According to DFT-PBEsol, Li$_8$Ge (I4/mmm, no. 139) has a density of states within about 0.2 eV of the Fermi energy of 0.334 states/eV per atom, a single-crystal elastic constant C11 of 39.89 GPa, a single-crystal elastic constant C12 of 6.53 GPa, a single-crystal elastic constant C13 of 8.23 GPa, a single-crystal elastic constant C33 of 53.55 GPa and a single-crystal elastic constant C44 of 13.14 GPa.
At the DFT-r2SCAN level, Pt$_3$In (I4/mmm, no. 139) (uniaxial [110] strain of +0.8%) shows a density of states within about 0.2 eV of the Fermi energy of 0.833 states/eV per atom, an avg. Fermi velocity v$_F$ of 3.578 10⁵ m/s, a strain energy E$_s$ of 0.437 meV/atom and a σ$_{uniaxial}$ (tensile > 0) of 1.045 GPa.
At the LAK level, NbSn$_2$Se$_6$ (C2/m, no. 12) (pressurized to 1 GPa) shows a density of states within about 0.2 eV of the Fermi energy of 0.191 states/eV per atom.
At the WC level, LiS8 (Cm) (at 1.5 GPa) shows a density of states within about 0.2 eV of the Fermi energy of 0.201 states/eV per atom.
According to PBEsol+SOC, L10 FeNi (uniaxial [001] strain of +2.4%) has a density of states within about 0.2 eV of the Fermi energy of 0.652 states/eV per atom, a largest on-site spin moment of 2.532 μ_B and a largest orbital moment magnitude on any atom of 0.051 μ_B. Experiment gives unstrained FeNi (alloy, Fm-3m) an ordered moment of 2.6 μB (for Fe, neutron diffuse scattering).
At the v2-sregTM level, In$_5$N$_2$Sb$_3$ (Imm2, no. 44) (pressurized to 1 GPa) shows a density of states within about 0.2 eV of the Fermi energy of 0.259 states/eV per atom.
At the DFT-HSE06 level, LaIr$_2$GaSi (I4mm, no. 107) shows a density of states within about 0.2 eV of the Fermi energy of 0.345 states/eV per atom.
At the DFT-HSE06 level, PtCu$_3$Al (Imm2, no. 44) (sheared by +1.12% between the [001] and [100] axes) shows a density of states within about 0.2 eV of the Fermi energy of 0.254 states/eV per atom, a strain energy E$_s$ of 0.218 meV/atom and a shear stress τ of 0.484 GPa.
According to DFT-PBEsol, Hf$_2$CoCu$_3$Al$_2$ (P3m1, no. 156) (uniaxial [11-20] strain of +1.6%) has a density of states within about 0.2 eV of the Fermi energy of 0.534 states/eV per atom, a strain energy E$_s$ of 2.369 meV/atom and a σ$_{uniaxial}$ (tensile > 0) of 3.250 GPa.
At the DFT-PBEsol level, La$_6$Al$_2$O (Fm-3m, no. 225) shows a density of states within about 0.2 eV of the Fermi energy of 1.014 states/eV per atom.
According to LAK, IrSn$_2$ (Fm-3m, no. 225) (-0.8% biaxial strain parallel to (001)) has a density of states within about 0.2 eV of the Fermi energy of 0.372 states/eV per atom and an avg. Fermi velocity v$_F$ of 8.511 10⁵ m/s.
According to DFT (LDA), MnNi$_7$ (Fm-3m, no. 225) (pressurized to 4 GPa) has a density of states within about 0.2 eV of the Fermi energy of 1.480 states/eV per atom, a spin polarization P close to the Fermi level of -38.41 % and a largest on-site spin moment of 2.784 μ_B.
According to DFT-PBEsol, ordered Sn$_{0.4}$Ge$_{0.6}$ (R3m, no. 160) has a density of states within about 0.2 eV of the Fermi energy of 0.060 states/eV per atom.
According to WC, V2C (I4/mcm) has a density of states within about 0.2 eV of the Fermi energy of 0.476 states/eV per atom.
According to rev-vdW-DF2, Sb3Se4 (R-3m) (-3.6% uniaxial strain along [11-20]) has a density of states within about 0.2 eV of the Fermi energy of 0.413 states/eV per atom, a strain energy E$_s$ of -0.494 meV/atom and a σ$_{uniaxial}$ (tensile > 0) of 0.155 GPa.
At the MS0 level, Sc2InS (R-3m) shows a density of states within about 0.2 eV of the Fermi energy of 0.472 states/eV per atom and an avg. Fermi velocity v$_F$ of 4.199 10⁵ m/s.